Computed values

According to LDA, CoTeBr (space group #59) has a maximum spin magnetic moment on a single atom of 0.000 μ_B.
According to r2SCAN, Zr₃Se₂ (space group #139) has a N(E) within ~0.4 eV of EF of 0.417 states/eV per atom.
At the HISS level, Pu2O2S (space group P-3m1) shows a maximum spin magnetic moment on a single atom of 4.336 μ_B.
According to r2SCAN, the (010) surface of BaAgSbSe3 (space group P21/m) (4.2 Å film) has a surface energy γ of 0.35 J m-2.
According to vdW-DF, Ag incorporated on the Ti sublattice (site 1 of 3) in Ti₃TaAl₈ (space group #38) (on 1 of 9 sublattice sites) (remark: doubtful: it includes the strain energy of another functional's geometry) has a substitution energy of 1.69 eV.
According to MACE-MPA-0 (machine-learned potential), the CaMgLa₂(110) surface (space group #99) (thickness t = 7.8 Å) has a surface energy γ of 0.59 J m-2.
According to PBEsol, Pb₂CdS₂Se (space group #1) (remark: doubtful: it relaxed to a cell whose proportions differ from the given one's by over 8%) has an enthalpy of formation of -0.52 eV/atom.
At the r2SCAN level, Cr incorporated on the Ti sublattice in TiIrRhGa (space group #119) (on 1 of 8 sublattice sites) shows a N(E) within ~0.4 eV of EF of 0.287 states/eV per atom, a spin polarization near the Fermi level of 8.59 %, a total spin magnetic moment of the cell of 2.704 μ_B and a maximum spin magnetic moment on a single atom of 2.877 μ_B.
According to HSE06, B substituting for C (site 1 of 2) in Si7C (space group Cm) (16.7% B) has a N(E) within ~0.4 eV of EF of 0.076 states/eV per atom.
According to r2SCAN, the La₄YGa₅(101) surface (space group #123) (thickness t = 7.2 Å) has a N(E) within ~0.2 eV of EF of 0.695 states/eV per atom.
At the HSE06 level, the BaMn₂Bi₂(100) surface (space group #139) (thickness t = 6.8 Å) (remark: not the ground state; doubtful) shows a spin polarization near the Fermi level of 20.49 %.
At the HSE06 level, a neutral vacancy on the Se sublattice (next to 1 Mo and 2 V) in WMo₂VSe₈ (space group #25) (24-atom cell, chemical potentials of the pure elements) (remark: doubtful: it includes the strain energy of another functional's geometry) shows a formation enthalpy of 1.59 eV.
According to HSE06, the Al₅PSb₄(100) surface (space group #82) (thickness t = 9.5 Å) has an ionisation energy of 4.80 eV.
According to r2SCAN, neutral interstitial Pt in MgSc₂Pt₂ (space group #127) (30-site supercell) has a N(E) within ~0.4 eV of EF of 0.598 states/eV per atom.
At the rVV10 level, a neutral Zn vacancy (8-fold site) in Ca2Pt4Zn3Sn (space group P-4m2) (30-atom cell) shows a N(E) within ~0.4 eV of EF of 0.358 states/eV per atom.
At the r²SCAN+rVV10 level, Fe₂P₂O₇ (space group #14) shows an atomic volume of 10.9 A^3/atom. In the lab, it shows a volume of 10.37 Å³/atom (296 K, diffraction).